Computed values

formula, space group, case, theory, remark, result, expt.
Au3Co3Mn2, #47, on the lattice of Mn2Pd3Au3, HISS, doubtful: the cell isn't fully relaxed, calculated E_g 0.0 eV, -
Cr2ScGe2, #139, -, HSE06 hybrid DFT, doubtful: the cell is unstable against strain in DFT, Hill shear modulus 43.35 GPa; VRH Young's modulus 112.4 GPa; VRH Poisson's ratio 0.297; longitudinal sound speed in the polycrystalline material 5.163 km/s; polycrystalline shear wave velocity 2.776 km/s; Debye temperature from elastic wave velocities 356.3 K, -
Au3RhTiHf, #99, -, DFT (PBEsol), -, calculated E_g 0.0 eV, -
AlGa4P2As3, #44, -2.4% biaxial strain in the (010) plane, DFT (PBEsol), -, hole effective mass m_h* harmonically averaged over directions 0.178 m₀; median ħω of optical transitions 4.254 eV; strain-induced change in total energy 13.37 meV/atom; ⟨σ_∥⟩ (tension positive) -4.082 GPa, -
Au3In2, P-3m1, -, r2SCAN meta-GGA, -, DOS within ~0.2 eV of E_F 0.258 states/eV per atom, -
Cd4STe3, #215, -, PBEsol+D3(BJ), -, hole effective mass m_h* harmonically averaged over directions 0.164 m₀, -
PbNiHf, #62, -, PET-OMat-S (machine-learned potential), -, cell volume per atom 19 A^3/atom, -
MgHf2B6, P6/mmm, -, PET-MAD-S 1.6 (machine-learned potential), -, lowest optical-branch frequency at the BZ center (negative for an imaginary mode) 146.3 cm⁻¹, -
β-tridymite SiO2, P63/mmc, -, HSE06 hybrid DFT, -, average electron effective mass 0.60 m₀, "SiO2 (amorphous): electron mass 0.5 m_e (film, tunnelling effective mass, thermally grown thin oxide, Fowler-Nordheim tunnelling)"
C2HI5, Pnma, at 1.5 GPa, rVV10, -, hole effective mass m_h* harmonically averaged over directions 1.497 m₀, -
Na2MgCdF6, R3, -, r2SCAN meta-GGA, doubtful, hole effective mass m_h* harmonically averaged over directions 5.879 m₀, -
Ba2SnO4, Fddd, -, DD-r²SCANH, -, calculated E_g 5.5 eV, -
CuNiCo2, #11, -, r2SCAN meta-GGA, -, net magnetic moment μ 1.1 μB per atom, -
SnEu2SeTe2, #71, -, PET-OMat-S (machine-learned potential), -, enthalpy of formation -1.3 eV per atom, -
Cr5MgS8, #216, -, r²SCAN-L, -, DOS within ~0.4 eV of E_F 0.297 states/eV per atom; degree of spin polarisation around E_F 99.89 %; largest single-site spin moment (m_max) 3.551 μB, -
PdNiIn4, P4/mmm, -, LAK, -, DOS within ~0.2 eV of E_F 0.431 states/eV per atom, -
Sc6O, #162, -2.4% biaxial strain in the (0001) plane, r²SCAN+rVV10, -, DOS within ~0.2 eV of E_F 1.434 states/eV per atom, -
La2O2Cl5, #65, -, MACE-MPA-0 (machine-learned potential), doubtful: it relaxed to a cell whose proportions differ from the given one's by over 8%; without LO-TO splitting, highest optical phonon frequency at Γ 369 cm⁻¹, -
CdNi2Y, #194, -, r2SCAN meta-GGA, -, cell volume per atom 17 A^3/atom, -
rock-salt CoO, Fm-3m, +0.8% biaxial strain in the (110) plane, DFT (PBEsol), not the ground state, cell volume per atom 9 A^3/atom, unstrained CoO (Fm-3m): volume 9.68 Å³/atom (diffraction)
NbTaZr2Ge2, #71, +2.4% biaxial strain in the (001) plane, DFT-LDA, -, calculated E_g 0.0 eV, -
TaLaBa2O6, #148, +0.75% uniaxial strain along [1-100], MACE-MPA-0 (machine-learned potential), -, cell volume per atom 17 A^3/atom, -
Zn2GePbAs4, #121, -, mBEEF, -, DOS within ~0.2 eV of E_F 0.053 states/eV per atom, -
GaCuBeSe3, #9, -0.5% biaxial strain in the (001) plane, HSE06 hybrid DFT, -, calculated minimum direct band gap 2.209 eV; strain-induced change in total energy 0.555 meV/atom; ⟨σ_∥⟩ (tension positive) -0.767 GPa, -
Ir3FeV2, #65, -, DFT (PBEsol), -, enthalpy of formation -0.4 eV per atom, -
CoFe6, #166, at 1.5 GPa, r2SCAN meta-GGA, -, DOS within ~0.2 eV of E_F 0.570 states/eV per atom; degree of spin polarisation around E_F -57.13 %; largest single-site spin moment (m_max) 2.867 μB; atomic orbital magnetic moment (most magnetic element) 0.042 μB, -
CdNi2Co, #123, -, DFT (PBEsol), -, net magnetic moment μ 0.7 μB per atom, -
Ru5Ir, #65, -, DFT (PBEsol), -, cell volume per atom 13 A^3/atom, -
InPt6Co, #123, -, MACE-MPA-0 (machine-learned potential), not the ground state; without LO-TO splitting, highest optical phonon frequency at Γ 177 cm⁻¹, -
Ni7Nb2, #12, -, r2SCAN meta-GGA, -, DOS within ~0.2 eV of E_F 0.722 states/eV per atom, -
HfTi3O8, Cm, -1% biaxial strain in the (001) plane, r2SCAN meta-GGA, -, maximum first-shell bond length around oxygen 2.145 Å; strain perpendicular to the (001) plane 0.994 %, -
RuPtAgAl, F-43m, -, DFT (PBEsol), -, cell volume per atom 15 A^3/atom, -